Computed values

Mn5Si3-type Zr₅Si₃ (P6₃/mcm) was studied in r²SCAN+D3, where its longitudinal sound speed cl equals 6.63 km/s, its transverse acoustic velocity equals 3.95 km/s and its θ_Debye equals 487 K. Experimentally, Zr5Si3 (P63/mcm) has a Debye temperature of 434 K (calorimetric, low-temperature specific heat). α-WCl₆ was studied in r²SCAN+D4, where its formation energy from the elements equals -1.11 eV per atom. In the lab, WCl6 (R-3) shows a formation enthalpy of -602.5 kJ/mol (298 K). Co₃Lu (R3̄m) was studied in r²SCAN+rVV10, where its unit cell dimension a equals 4.944 Å and its lattice parameter c equals 23.520 Å. Experiment gives Co3Lu (R-3m) a = 4.955, c = 24.101 Å (PuNi3 type, X-ray diffraction). Within PBE+D3, Ni₃La₄O₁₀ (Cmce) is found to have a unit cell dimension a of 5.377 Å, a b lattice parameter of 27.843 Å and a lattice parameter c of 5.488 Å. Experimentally, it has a = 5.413, b = 27.96, c = 5.462 Å (diffraction, on the paper's own axes). stephanite (Ag₅SbS₄) was studied in DFT-r2SCAN, where its crystal cohesive energy equals 3.05 eV per atom. Within revPBE, Mg₁₀Si₃O₁₈H₄ (Pnn2) is found to have a formation energy from the elements of -2.31 eV per atom. In experiments on Mg10Si3O18H4 (superhydrous B, Pnnm), the formation enthalpy is -9328 kJ/mol (298 K, drop-solution calorimetry). B1 YbAs was studied in RPBE, where its unit cell dimension a equals 5.884 Å. Experimentally, it has a = 5.698 Å (NaCl type). PdErSb (F4̄3m) was studied in vdW-DF-cx, where its cell volume per atom equals 22.6 A^3/atom. K4Ge(P2S6)2 (C2/c) (on the r2SCAN+rVV10 structure) was studied in r²SCANh, where its calculated VBM–CBM gap equals 3.09 eV. When K4Ge(P2S6)2 (monoclinic) is measured, the band gap is 3.0 eV (single crystal). MnP-type CrAs was studied in DFT-r2SCAN, where its formation energy from the elements equals -0.40 eV per atom. Bi₇O₅F₁₁ (C2) was studied in vdW-DF2, where its unit cell dimension a equals 13.785 Å, its b lattice parameter equals 5.733 Å, its lattice parameter c equals 9.471 Å and its lattice parameter β equals 96.27 degrees. Experimentally, it has a = 13.524, b = 5.529, c = 9.189 Å (293 K, powder X-ray diffraction, on the paper's own axes). Within LAK, Ru₂USi₂ (I4/mmm) is found to have a cell volume per atom of 17.0 A^3/atom. Measurements on it find a volume of 16.30 Å³/atom (diffraction). tetragonal Ru₂Ge₃ was studied in HSEsol, where its unit cell dimension a equals 5.667 Å and its lattice parameter c equals 9.160 Å. In the lab, it shows a = 5.67, c = 9.184 Å (diffraction). chalcopyrite InCuSe₂ was studied in r²SCAN+rVV10, where its formation energy from the elements equals -0.54 eV per atom. Experiment gives it a formation enthalpy of -200 kJ/mol. Within SCAN, Nb2SnC MAX phase (P63/mmc) is found to have a unit cell dimension a of 3.266 Å and a lattice parameter c of 13.663 Å. As measured, it has a = 3.2, c = 13.8 Å. BaTm2ZnO5 (Pnma) was studied in revPBE+D3 (remark: of the electrons alone, at long wavelengths), where its index of refraction equals 2.12 and its linear birefringence equals 0.0220. Within HSE06 with spin-orbit coupling, jeppeite (K2Ti6O13) (C2/m) (on the r2SCAN structure) is found to have a calculated min. direct gap of 4.56 eV. Experiment gives it a band gap of 3.5 eV (powder). chalcopyrite ZnGeAs₂ (based on the r2SCAN crystal structure) was studied in G0W0 from r²SCAN, where its calculated VBM–CBM gap equals 1.05 eV. In experiments on it, the band gap is 1.16 eV (chalcopyrite). 1T-TiS2 (P-3m1) was studied in OFR2, where its cell volume per atom equals 19.3 A^3/atom. When it is measured, the volume is 18.96 Å³/atom (diffraction). Within optB86b-vdW, B1 AgBr is found to have a G (polycrystalline average) of 10.0 GPa, an isotropic modulus of elasticity E of 28.1 GPa, a Poisson coefficient ν in the isotropic approximation of 0.401, an elastic constant C11 of 72.6 GPa, an elastic constant C12 of 34.5 GPa and an elastic constant C13 of 34.5 GPa. As measured, AgBr (Fm-3m) has a shear modulus of 9 GPa (rocksalt), a Young's modulus of 24.7 GPa, a Poisson's ratio of 0.399, a C11 of 56.1 GPa (NaCl type, single crystal, 300 K, adiabatic) and a C12 of 32.8 GPa (rock salt, single crystal). CsTmCdTe3 (Cmcm) was studied in r²SCAN+D4 (remark: 4f levels left out), where its calculated min. direct gap equals 1.94 eV. Experimentally, it has a band gap of 2.01 eV (orthorhombic). Y3Ga5O12 (Ia-3d) was studied in r²SCAN+D4, where its cell volume per atom equals 11.5 A^3/atom. In experiments on it, the volume is 11.55 Å³/atom (diffraction). MgS (F4̄3m) was studied in r²SCAN+rVV10, where its unit cell dimension a equals 5.647 Å. In experiments on it, a = 5.62 Å (zincblende). Within DFT-PBEsol, cubic CdSe (F4̄3m) is found to have a cell volume per atom of 28.1 A^3/atom. In experiments on CdSe (P63mc), the volume is 28.05 Å³/atom (diffraction).